Calculated properties

| Compound | Symmetry | Case | lab value | Method | Remark | Volume per atom [Å³ per atom] |
|---|---|---|---|---|---|---|
| CrW3O12 | Cm | - | - | PET-OMAD-S (machine-learned potential) | - | 14 |
| GaPbIO6 | P312 | - | - | DFT (LDA) | - | 14 |
| MgSnS2 | P4/nmm | - | - | PET-OMAD-S (machine-learned potential) | doubtful: it relaxed to a cell whose proportions differ from the given one's by over 8% | 21 |
| silica | P2_1 | - | SiO2 (P3221): volume = 12.55 Å³/atom (diffraction) | SevenNet-0 (machine-learned potential) | - | 16 |
| RhCoMnHf | F-43m | uniaxially strained by +0.5% along [001] | - | DFT (PBEsol) | - | 14 |
| CoTa4 | Ibam | - | - | DFT (PBEsol) | - | 16 |
| Nb2TiSi2 | P4/mbm | -0.75% biaxial strain parallel to (001) | - | PET-OMat-S (machine-learned potential) | - | 16 |
| NaAu3HfTe4 | P-43m | - | - | MS2 | - | 30 |
| Zn3Ga2RuLu3 | P-62m | - | - | r²SCAN+SOC | - | 19 |
| hafnium ditelluride | P6_3mc | - | - | optB88-vdW | - | 31 |
| BS | P63mc | - | - | r²SCAN+rVV10 | - | 12 |
| α-tungsten monoboride | I4_1/amd | uniaxially strained by +1.5% along [100] | unstrained WB (I41/amd): volume = 10.27 Å³/atom (diffraction) | DFT (PBEsol) | - | 10 |
| NiSc2Li | P4/mmm | - | - | BEEF-vdW | - | 19 |
| ordered InAu2Sb0.5P0.5 | I4/mmm | - | - | DFT (PBEsol) | - | 21 |
| Cu5Pt4Co3 | P3m1 | uniaxially strained by -1.5% along [11-20] | - | PET-OMat-S (machine-learned potential) | - | 13 |
| Ag2BaSiTe3Se | Cmm2 | - | - | DFT (PBEsol) | - | 29 |
| C13H11Br2N2Sb | Cm | - | volume = 12.23 Å³/atom (120 K, diffraction) | BEEF-vdW | - | 14 |
| NiPt5Co4 | P2/m | - | - | DFT (PBEsol) | - | 13 |
| Fe3MnSi4 | R3 | - | - | PET-OMat-S (machine-learned potential) | - | 11 |
| WCu8 | I4/mmm | - | - | EAM (force field) | doubtful: it relaxed to a cell whose proportions differ from the given one's by over 8% | 13 |
| CoPbS2 | P4/nmm | - | - | PET-OMat-S (machine-learned potential) | - | 20 |
| GaCu6La2 | P-3m1 | - | - | DFT (r2SCAN) | - | 17 |
| GaCdAg2La4 | R-3m | - | - | DFT (PBEsol) | - | 27 |
| Hf3ScC2Te2 | P-3m1 | P-3m1 ordering, 17% unlike pairs | - | DFT (r2SCAN) | - | 18 |